We ran r²SCAN+rVV10 on Au4In3Sn2Sb (P3m1) and found that its bulk modulus is 84 GPa. We ran DFT-r2SCAN on tetragonal pentamolybdenum trisilicide and found that its average vacancy-set energy is 1.36 eV. We ran DFT-r2SCAN on the (22-1) surface of Ti5O2 (C2/c) and found that its surface energy γ is 2.0 J m⁻². We ran RPBE on a (20-21)-oriented LaPt6Ga4 surface (P-6m2) and found that its non-dissociative N2 adsorption energy with the RPBE functional is -0.12 eV. When SiAs2Se4 (Cm) is calculated with rev-vdW-DF2, the V/N is 22 A^3/atom. We ran DFT-r2SCAN on a (100)-oriented rocksalt tantalum carbide surface (remark: on (100), next to C and Ta) and found that its energy barrier for H2 dissociation from the molecularly adsorbed state (r²SCAN) is 0.69 eV, its Ea(H2(g) dissociative adsorption, r2SCAN) is 0.6 eV, its H2 dissociated-state energy with the fragments next to each other (r2SCAN meta-GGA) is 0.42 eV and its H2 dissociation TS energy (r2SCAN) is 0.60 eV. When PbUF6 (Fm-3m) is calculated with r²SCAN+rVV10, the V/N is 25 A^3/atom. We ran DFT-r2SCAN on the (010) surface of Sc3MgPt2 (Pmc21) and found that its surface energy γ is 1.1 J m⁻². We ran DFT-r2SCAN on the (110) surface of Fe5Ga3Ge2 (Cmcm) and found that its E_vac − EF is 4.6 eV. We ran r²SCAN+rVV10 on diamond cubic silicon and found that its elongation of the Wulff shape is 1, its equilibrium crystal shape (ECS) flatness is 1, its Wulff area fraction of the main facet family is 44 %, its average surface energy of the equilibrium crystal shape is 1.735 J m⁻², its formation energy ΔEf for a 5 nm crystallite is 0.267 eV per atom and its sphericity of the equilibrium crystal shape is 0.97. When it is measured, the surface energy is 1.24 J/m². When a dilute As impurity in Zr7N8 (P-1) is calculated with DFT-r2SCAN, the arsenic heat of solution is 2.36 eV, the dissolution energy of arsenic at saturation is 2.36 eV and the ΔV per As atom is 11.9 Å³. We ran r²SCAN+rVV10 on cubic perovskite strontium titanate and found that its CB to CB+1 separation ΔE at the CBM k-point is 0.00 eV, its smallest separation ΔE_min to the next band for near-edge hole states is 0.00 eV, its hole effective mass in the lightest direction is 1.81 mₑ, its highest hole effective mass in any crystal direction is 1.82 mₑ, its energy separation between the VBM and the opposite-spin valence band edge is 0.00 eV and its VB1–VB2 splitting at the VBM is 0.00 eV. When TaAuBe (Pnma) is calculated with DFT-r2SCAN, the heat of formation is -0.2 eV per atom. We ran HSE06+D3 on SmOI (samarium oxyiodide) (P4/nmm) and found that its heat of formation is -2.9 eV per atom. We ran HSE06+D3 on YSb15Br48 (Cm) and found that its net magnetic moment μ is 0.0 Bohr magnetons per atom. When Mg2GaPN4 (Pmn21) is calculated with DFT-r2SCAN, the shear modulus μ is 90 GPa and the Young's modulus E is 231 GPa. When BeTe (F-43m) is calculated with G₀W₀@r²SCAN, the computed QP gap at the G0W0 level is 3.26 eV. In the lab, it shows a band gap of 2.8 eV. When a (01-18)-oriented ordered PrTe0.75Se0.25 surface (R-3m) is calculated with DFT-r2SCAN, the adsorption energy of the undissociated NH3 molecule with the r²SCAN meta-GGA is -0.87 eV. When Sn3SbTe2 (Pnma) is calculated with r²SCAN+rVV10, the shear modulus μ is 25 GPa and the Young's modulus E is 63 GPa. We ran DFT-r2SCAN on ThMg15 (P-6m2) and found that its V/N is 24 A^3/atom. We ran DFT-HSE06 on Gd2Si2O7 (gadolinium pyrosilicate) (P21/c) and found that its computed smallest direct band-gap energy Eg,dir is 6.43 eV and its computed band gap including spin-orbit coupling is 6.27 eV. When GeC6As2H18Cl4 (P21/c) is calculated with DD-r²SCANH with spin-orbit coupling, the computed bandgap is 5.4 eV. When a (001)-oriented ordered ZnSiSb0.5As1.5 surface (C2) is calculated with DFT-r2SCAN, the surface energy γ is 0.7 J m⁻². We ran r²SCAN+rVV10 on Gd7Ir2Te2 (Imm2) and found that its V/N is 27 A^3/atom. When ordered CuGaTe1.5S0.5 (C2) is calculated with DFT-r2SCAN, the bulk modulus is 60 GPa. When La7LuAg8O16 (P-1) is calculated with r²SCANh, the computed band gap including spin-orbit coupling is 3.89 eV, the ρ_calc is 6.23 g/cm3 and the decomposition energy ΔEd (compound minus competing phases) is 10 meV atom⁻¹. We ran DFT-r2SCAN on a (01-11)-oriented NiAuBi2 surface (P-3m1) (spin-restricted) and found that its surface energy γ is 0.7 J m⁻². We ran DFT-r2SCAN on CaCN2 (calcium cyanamide) (R-3m) and found that its ρ_calc is 2.30 g/cm3, its decomposition energy ΔEd (compound minus competing phases) is -453 meV atom⁻¹ and its cohesive energy (E_coh) is 5.84 eV per atom. As measured, it has a density of 2.29 g/cm³ (trigonal, 293 K). We ran DFT-r2SCAN on interstitial He in miassite (Rh17S15) and found that its binding energy of a single interstitial He atom is -1.59 eV, its volume change on inserting one He atom is 6.3 Å³ and its M_tot(host cell + one He atom) − M_tot(host cell) is 0.00 Bohr magnetons. When a (110) slab of K2TiO3 (potassium metatitanate) (Cmcm) is calculated with DFT-r2SCAN, the ionization potential is 3.0 eV. We ran DFT-HSE06 on KSbP2S6 (P21) and found that its computed bandgap is 3.2 eV. In experiments on it, the band gap is 2.9 eV (powder, 295 K, UV-vis diffuse reflectance). We ran r²SCAN+rVV10, against HSE06's band edges on interstitial Co in Ag2GeTe2S (Cmc21) and found that its donor level below the CBM is 0.66 eV, its acceptor level above the VBM is 0.62 eV and its trap depth of the deepest defect level, relative to the nearest band edge is 0.06 eV.